Computed values

We ran r2SCAN+U on LiMnPuO6 [P-31c, trigonal] and found that its principal EFG component V_zz at the Li site is -0.008 ×10²¹ V/m², its Li-site field-gradient asymmetry parameter is 0.00, its unsigned quadrupole coupling constant (QCC) of Li is 0.0074 MHz, its Li NQR frequency ν_NQR (highest line) is 0.0037 MHz, its principal EFG component V_zz at the Mn site is -0.37 ×10²¹ V/m² and its Mn-site field-gradient asymmetry parameter is 0.00.
We ran r2SCAN meta-GGA on Pd2PtZn3 [P4/mmm, tetragonal] and found that its principal EFG component V_zz at the Pd site is 5.75 ×10²¹ V/m², its Pd-site field-gradient asymmetry parameter is 0.00, its unsigned quadrupole coupling constant (QCC) of Pd is 91.8 MHz and its Pd NQR frequency ν_NQR (highest line) is 27.5 MHz.
We ran r2SCAN meta-GGA on LaLuS3 [Cmcm] and found that its per-atom electron population of the occupied S(3p) states is 4.7 and its DOS-weighted average of E − E_VBM over occupied S 3p states is -2.23 eV.
We ran r2SCAN meta-GGA on PdGeAs4 [P2_1/c, monoclinic] and found that its volume-normalised absorption cross-section of a small spherical particle in water over 400–700 nm is 10 μm²/μm³ and its volume-normalised absorption cross-section of a small spherical particle in water over 700–1350 nm is 3.1 μm²/μm³.
When CsSmP4O12 [P2_1/c, monoclinic] is calculated with r2SCAN meta-GGA, the ratio of bulk modulus to shear modulus is 1.61, the longitudinal acoustic velocity is 5.29 km s⁻¹, the shear-wave speed c_s is 3.08 km s⁻¹, the mean sound velocity v_m is 3.42 km s⁻¹, the Debye characteristic temperature is 423 K and the theoretical minimum κ_L is 1.1 W/mK.
When Pu2Rh2In [P4/mbm, tetragonal] is calculated with r2SCAN meta-GGA (remark: One compound that might be among its lowest competing phases, Pu5Rh4 (from the Materials Project, space group Pnma, with 36 atoms in its primitive cell), went uncalculated, so the energy above the hull may be too low), the energy above the convex hull is 0.0 meV per atom.
When PbTaSe2 [P-6m2, hexagonal] is calculated with r2SCAN meta-GGA, the per-atom electron population of the occupied Pb(6s) states is 1.8, the mean energy of the filled lead 6s states measured from the Fermi level is -8.31 eV, the per-atom electron population of the occupied Pb(6p) states is 2.0, the per-atom electron population of the occupied Ta(5d) states is 4.0, the mean energy of the filled tantalum 5d states measured from the Fermi level is -2.82 eV and the per-atom electron population of the occupied Se(4p) states is 4.4.
When La6CuAg5 [Cmmm] is calculated with r2SCAN meta-GGA, the resistivity–mean free path product along the worst axis is 15.9 ×10⁻¹⁶ Ω m².